Within DFT-PBEsol, spinel CdY2S4 (Fd-3m) is found to have an orientationally averaged effective hole mass (harmonic average) of 0.485 m0.
Within rev-vdW-DF2, Se (C2/m) is found to have an atomic volume of 22.7 Å^3/atom. Experiment gives Se (P21/c) a volume of 29.25 Å³/atom (150 K, diffraction).
TiHf2CN2 (P-3m1) was studied in DFT-PBEsol, where its atomic volume equals 11.0 Å^3/atom.
Within hybrid DFT (HSE06), Cd3HgSTe3 (Imm2) (remark: doubtful: it includes the strain energy of another functional's geometry) is found to have an energy per atom referenced to the R3m atomic arrangement of -0.045 meV/atom.
wurtzite AlSb was studied in PET-OMat-S (machine-learned potential), where its enthalpy of formation equals -0.14 eV/atom. Measurements on AlSb (F-43m) find a formation enthalpy of -50.4 kJ/mol, or -0.261 eV per atom.
Ca3ScMnO6 (C2/c) was studied in PBE+U, where its enthalpy of formation equals -3.14 eV/atom.
Within DFT-PBEsol, Mg3SeTe2 (P3m1) is found to have an atomic volume of 30.8 Å^3/atom.
Within DFT-PBEsol, AuAgMg2 (Pmm2) (on the lattice of AuAgCd2) is found to have a density of states at the Fermi energy of 0.282 states/eV per atom and a mean carrier speed at the Fermi energy of 12.55 10⁵ m/s.
Within GFN1-xTB (tight binding), PbGe11 (P3m1) is found to have an atomic volume of 25.5 Å^3/atom.
CdGe2SiTe5 (P3m1) was studied in DFT (LDA), where its D(E) averaged from about 0.2 eV below to about 0.2 eV above E_F equals 0.605 states/eV per atom.
Bi2Sb2S3Te3 (R3m) was studied in r2SCAN+D3(BJ), where its orientationally averaged effective hole mass (harmonic average) equals 0.424 m0.
Within GFN1-xTB (tight binding), rock-salt AgCl (Fm-3m) (-1.5% uniaxial strain along [110]) (remark: doubtful) is found to have an orientationally averaged effective hole mass (harmonic average) of 0.963 m0.